* Sc4GaN5 (Immm): OFR2 computed E_g (direct) 0.945 eV
* rhombohedral Ga5B3Sb8 (R3m): PET-MAD-S 1.6 (machine-learned potential) B_0 62 GPa
* orthorhombic Al5PN2Sb2 (Imm2): PET-OMat-S (machine-learned potential) enthalpy of formation -0.35 eV atom⁻¹
* orthorhombic In5NP3As (Imm2), uniaxially strained by -2% along [100]: SevenNet-l3i5 (machine-learned potential) (remark: without LO-TO splitting) maximum zone-center phonon frequency (no LO-TO splitting) 394 cm⁻¹
* MgTiAuZn (F-43m), on the lattice of MgZrAuZn: HSE06 hybrid DFT (remark: without LO-TO splitting) maximum zone-center phonon frequency (no LO-TO splitting) 228 cm⁻¹
* monoclinic PbMg2SeTe2 (Cm): MACE-MPA-0 (machine-learned potential) lowest Γ-point phonon frequency excluding acoustic modes (imaginary reported as negative) 24.80 cm⁻¹
* trigonal ordered Mg0.25Zn0.75Se (P3m1), same cell size and shape as MgZn3S4: BLYP computed energy band gap 1.79 eV
* MgYLu2O (P4/mmm): HSE06 hybrid DFT (remark: doubtful: it includes the strain energy of another functional's geometry) enthalpy of formation -1.18 eV atom⁻¹
* orthorhombic ordered Sc0.5Al0.5N (Pmc21): PET-MAD-S 1.6 (machine-learned potential) (remark: doubtful: it relaxed to a cell whose proportions differ from the given one's by over 8%) atomic volume 12.2 Å³/atom
* monoclinic ordered Rb0.5Na0.5AgSeTe2 (C2): HSE06 hybrid DFT harmonic mean of the directional hole effective masses 0.450 m₀, max. Γ phonon freq. (computed cell) 201.0 cm⁻¹
* tetragonal CaTiGa (P4/nmm): HSE06 hybrid DFT near-Fermi-level density of states (DOS, window half-width ≈ 0.2 eV) 0.367 states/eV per atom, isotropic shear modulus μ (Hill approximation) 30.76 GPa, E_VRH 77.18 GPa, C11 120.6 GPa, C12 7.84 GPa, C13 36.96 GPa
* CuPt-ordered InAlP2 (R3m), at 2 GPa: DFT-LDA atomic volume 22.0 Å³/atom
* tetragonal TiTa2Mo3 (P4/mmm): EAM (force field) lowest Γ-point phonon frequency excluding acoustic modes (imaginary reported as negative) 83.52 cm⁻¹
* Ti4NiCu3 (P4mm): DFT (PBEsol) B_0 152 GPa
* orthorhombic HfSSe (Pnma): DFT (PBEsol) enthalpy of formation -1.38 eV atom⁻¹
* tetragonal TiRuIr6 (P4/mmm): SCAN enthalpy of formation -0.44 eV atom⁻¹
* rhombohedral Zn2Ga2O5 (R3m): HSE06 hybrid DFT (remark: without LO-TO splitting) maximum zone-center phonon frequency (no LO-TO splitting) 681 cm⁻¹
* trigonal Si5Sn (P3m1): r2SCAN meta-GGA (remark: doubtful: the gap is so narrow that the bands may be inverted) harmonic mean of the directional hole effective masses 0.194 m₀
* Zr2WGe2Si4 (C222), on the lattice of Ta2WGe2Si4: BEEF-vdW near-Fermi-level density of states (DOS, window half-width ≈ 0.2 eV) 0.234 states/eV per atom
* triclinic ordered RbSbS0.5TeSe0.5 (P1): HSE06 hybrid DFT computed energy band gap 1.85 eV
* rhombohedral ordered Hg0.5Zn0.5S (R3m): MACE-MPA-0 (machine-learned potential) enthalpy of formation -0.44 eV atom⁻¹
* RbKLi2Se2 (P4mm), -3% biaxial strain in the (110) plane: PBEsol+D3(BJ) energy relative to the unstrained structure 10.67 meV per atom, mean in-plane stress σ_∥ (positive = tensile) -2.602 GPa
* trigonal Ni2In3 (P-3m1), uniaxially strained by +1.6% along [11-20]: DFT (PBEsol) (remark: without LO-TO splitting) maximum zone-center phonon frequency (no LO-TO splitting) 214 cm⁻¹
* tetragonal ordered Ta0.5Nb0.5CoGe (P-4m2): DFT (PBEsol) computed energy band gap 1.20 eV
* Zn2AlBiO6 (R3), -1% biaxial strain in the (11-20) plane: DFT (PBEsol) (remark: without LO-TO splitting) maximum zone-center phonon frequency (no LO-TO splitting) 616 cm⁻¹
* tetragonal K2InH5 (P4/mmm): r2SCAN+D3(BJ) atomic volume 17.3 Å³/atom
* triclinic CuSeO3 (P-1), same cell size and shape as AgSeO3: vdW-DF-cx highest spin moment of any atom 0.208 Bohr magnetons; vs experiment: unstrained CuSeO3 (monoclinic, P21/c): ordered moment 0.46 μB (for Cu, 1.5 K, neutron diffraction)
* trigonal CoCu2In2 (P3m1), same cell size and shape as CoAu2In2: r2SCAN meta-GGA net magnetization 0.38 μB/atom
* BaAl2Ge2O8 (P-3): PBEsol+D3 electron band mass 0.44 m₀
* monoclinic Ra2SrSeS2 (C2/c): DFT (PBEsol) mean electronic dielectric constant ε_∞ 5.051, zero-frequency electronic refractive index (directional average) 2.247
* MgGa2SiO6 (R3): r2SCAN+D3(BJ) (remark: without LO-TO splitting) maximum zone-center phonon frequency (no LO-TO splitting) 750 cm⁻¹
* rhombohedral ordered Mg0.25Zn0.75S0.5Te0.5 (R3m): r2SCAN meta-GGA density 4.490 g/cc, nearest-neighbor distance averaged over all atoms 2.458 Å, a 4.110 Å, length of lattice vector c 40.95 Å, mean distance d_avg of the 4 nearest atoms from the Zn site 2.484 Å